[GW (G₀W₀@r2SCAN)] Mg2Zn3Se3Te2 in #160, pressure: 1 GPa: calculated bandgap = 1.87 eV
[GFN1-xTB (tight binding)] WMo3Se8 in P-6m2, -3% biaxial strain in the (0001) plane, other dimensions held (remark: doubtful: it relaxed to a cell whose proportions differ from the given one's by over 8%): hole conductivity effective mass (directional harmonic mean) = 1.102 mₑ, energy relative to the unstrained structure = 19.54 meV/atom, mean biaxial stress (tension positive) = -5.595 GPa
[HSE12] Al2Ti2O7 in C2/c, +1.5% uniaxial strain along [001]: calculated bandgap = 5.89 eV
[SevenNet-0 (machine-learned potential)] La2Hf2O7 (lanthanum hafnate) in #4: formation enthalpy = -3.60 eV/atom
[PET-OMat-S (machine-learned potential)] FePt4Mn4 in #139: formation enthalpy = -0.19 eV/atom
[PET-OMAD-S (machine-learned potential)] Sn3Ge2Si in #156: volume per atom = 28.0 Å3/atom
[PET-MAD-S 1.6 (machine-learned potential)] Ti6InBi in #200: lowest q = 0 optical phonon frequency ν_opt (minus sign if imaginary) = 76.81 1/cm
[PET-MAD-S 1.6 (machine-learned potential)] Nb3B4 in #71: volume per atom = 10.5 Å3/atom; vs observed: volume 10.97 Å³/atom (diffraction)